Calculated properties

Calculations on Hf<sub>4</sub>Nb<sub>4</sub>Mo [I4/mmm] (uniaxial [100] strain of +1.2%) with r2SCAN yield a cell volume per atom of 19.5 A^3/atom.

Calculations on Sc<sub>4</sub>RuIr [I422] (at a pressure of 4 GPa) with LDA yield a cell volume per atom of 18.2 A^3/atom.

With optPBE-vdW, we obtain for NaAuTe<sub>2</sub> [C2/m] a cell volume per atom of 31.9 A^3/atom.

Calculations on PbMn2N3 [Cmcm] with PET-OMat-S (machine-learned potential) yield a cell volume per atom of 14.2 A^3/atom.

With PET-MAD-S 1.6 (machine-learned potential), we obtain for In<sub>4</sub>Al<sub>3</sub>P<sub>5</sub>Bi<sub>2</sub> [R3m] a cell volume per atom of 21.5 A^3/atom.

Calculations on MgGeSbAs [C2] with PBEsol yield a cell volume per atom of 27.7 A^3/atom.

Calculations on MgPbP2 [I-42d] (+2.4% uniaxial strain along [001]) with r2SCAN yield a cell volume per atom of 26.6 A^3/atom.

Calculations on Ti<sub>5</sub>Al [Cmmm] with PBEsol yield a cell volume per atom of 16.3 A^3/atom.

With SevenNet-l3i5 (machine-learned potential), we obtain for Sr<sub>4</sub>NbSb<sub>3</sub>O<sub>14</sub> [Cm] (biaxially strained by +2% in the (001) plane) a cell volume per atom of 15.0 A^3/atom.

Calculations on NbMoW<sub>2</sub>Ru<sub>4</sub>Co<sub>8</sub> [I4mm] (at a pressure of 2.5 GPa) with r2SCAN yield a cell volume per atom of 12.3 A^3/atom.

Calculations on C4H3F2N [Pbca] (at 1 GPa) with vdW-DF3-opt1 yield a cell volume per atom of 9.2 A^3/atom. In the lab, C4H3F2N (Pbca) at ambient pressure shows a volume of 10.40 Å³/atom (120 K, diffraction).

With PET-MAD-S 1.6 (machine-learned potential), we obtain for CaVAsO<sub>6</sub> [P312] a cell volume per atom of 11.7 A^3/atom.

With TM, we obtain for KBaHgBi [F-43m] a cell volume per atom of 35.7 A^3/atom.

With r2SCAN, we obtain for anti-rutile dititanium nitride (biaxially strained by +1.2% in the (110) plane) a cell volume per atom of 12.6 A^3/atom. Experiment gives unstrained Ti2N (P42/mnm) a volume of 12.37 Å³/atom (diffraction).

Calculations on Cs<sub>2</sub>MnF<sub>2</sub>Cl<sub>4</sub> [I4/mmm] with r2SCAN yield a cell volume per atom of 27.6 A^3/atom.

With HSE06, we obtain for Co<sub>2</sub>Pb<sub>5</sub> [R-3m] a cell volume per atom of 23.4 A^3/atom.

Calculations on NaAgTa2N4 [P1] (at 2 GPa) with r2SCAN yield a cell volume per atom of 14.9 A^3/atom.

Calculations on Cs<sub>3</sub>AuGe<sub>4</sub> [Pmmn] (biaxially strained by +2.4% in the (001) plane) with PBEsol yield a cell volume per atom of 36.6 A^3/atom. Measurements on unstrained Cs3AuGe4 (Pmmn) find a volume of 35.69 Å³/atom (diffraction).

Calculations on BeMg<sub>3</sub>S<sub>2</sub>Se<sub>2</sub> [R3m] with r2SCAN yield a cell volume per atom of 22.2 A^3/atom.

With PBEsol, we obtain for FeZnSn<sub>2</sub>O<sub>6</sub> [R3] a cell volume per atom of 11.5 A^3/atom.

With r2SCAN+rVV10, we obtain for Ge2BiSc3Te8 [Pm] (+0.5% uniaxial strain along [010]) a cell volume per atom of 30.5 A^3/atom.

Calculations on Sc<sub>4</sub>ZrFe<sub>5</sub> [P4/mmm] (at a pressure of 2 GPa) with r2SCAN+rVV10 (remark: doubtful: the cell's symmetry or starting geometry may have kept it from a lower structure) yield a cell volume per atom of 16.3 A^3/atom.

With PBEsol, we obtain for ordered Sr₀.₅Ba₀.₅HfO₃ [P4/mmm] a cell volume per atom of 14.2 A^3/atom.

Calculations on Co<sub>5</sub>Ni<sub>2</sub>Si<sub>2</sub>Ge<sub>2</sub> [P3m1] (uniaxial [11-20] strain of +1%) with PBEsol yield a cell volume per atom of 11.4 A^3/atom.